Simulation summary

DFT-r2SCAN run on AlB2-type yttrium diboride finished: bulk resistivity at room temperature = 14.5 μΩ cm; vs experimental value: resistivity = 39 μΩ cm (300 K)
PET-MAD-S 1.6 (machine-learned potential) run on Cs2PdF6 [P-3m1], at 20 GPa finished: cell volume per atom = 13.5 Å3/atom; vs experimental value: Cs2PdF6 (Fm-3m) at ambient pressure: volume = 20.25 Å³/atom (diffraction)
DFT (LDA) run on rhombohedral GaAl3As3Sb [R3m] finished: calculated band gap = 0.50 eV
DFT-HSE06 run on Au2Ge2BiSb [Pm], -0.5% uniaxial strain along [001] (remark: doubtful: it relaxed to a cell whose proportions differ from the given one's by over 8%) finished: cell volume per atom = 22.6 Å3/atom
SOGGA11 run on BaPt3 [R-3m] (remark: doubtful) finished: mean Fermi velocity ⟨v_F⟩ = 6.482 10⁵ m/s
WC run on tetragonal intermetallic ScAgAu [I4mm] finished: calculated band gap = 0.00 eV
DFT-PBEsol run on rhombohedral SrZnC2O6 [R-3] finished: CBM effective mass = 0.96 mₑ
SevenNet-l3i5 (machine-learned potential) run on tetragonal intermetallic V2NiPd5 [I4/mmm] (remark: without LO-TO splitting) finished: top zone-centre optical mode = 255 1/cm